We ran rev-vdW-DF2 on Sb₄Se₃ (R3̄m) (under uniaxial strain of -2% in the [11̄00] direction) (remark: without LO-TO splitting) and found that its highest optical phonon frequency at Γ is 189 cm-1. We ran HSE06+BSE on LiAlS₂O₈ (C2/m) and found that its electron–hole binding energy of the lowest direct excitonic state is 1.581 eV and its RI at 589 nm (incl. excitons) is 1.631. When In5N4P (R3m) is calculated with optB88-vdW, the DOS within ~0.2 eV of E_F is 0.066 states/eV per atom. When Hg₆ZnS₂Se₅ (R3m) ([0001], [11̄00] shear strain component = +2.25%) is calculated with DFT (PBEsol) (remark: without LO-TO splitting), the highest optical phonon frequency at Γ is 259 cm-1. We ran r²SCAN+SOC on Zr₃TaN (Pm3̄m) (in the Ti₃TaN lattice) and found that its DOS within ~0.2 eV of E_F is 0.471 states/eV per atom. We ran DFT (PBEsol) on PbGe₇ (R3) and found that its enthalpy of formation is 0.17 eV atom⁻¹. When LuYRu2Si2 (P4mm) is calculated with PBEsol+DMFT, the calculated energy gap is 0.00 eV. When AlHf₄N₄ (I4/m) is calculated with DFT (r2SCAN) (remark: without LO-TO splitting), the highest optical phonon frequency at Γ is 551 cm-1. We ran PBEsol+SOC on PtCuAl6 (P4/mmm) and found that its DOS within ~0.2 eV of E_F is 0.393 states/eV per atom. When NaAuPbSe₂ (P2/c) is calculated with hybrid DFT (HSE06), the calculated min. direct gap is 2.331 eV. When Zn₅SSe₄ (R3m) (+2.4% biaxial strain parallel to (112̄0)) is calculated with DD-RSH-CAM, the calculated min. direct gap is 2.587 eV. When ZnS0.2Se0.8 (P63mc) is measured, the band gap is 2.84 eV (nanostructure, UV-vis absorption edge). When PbZn2SeTe2 (Cm) is calculated with MS2, the calculated energy gap is 1.07 eV.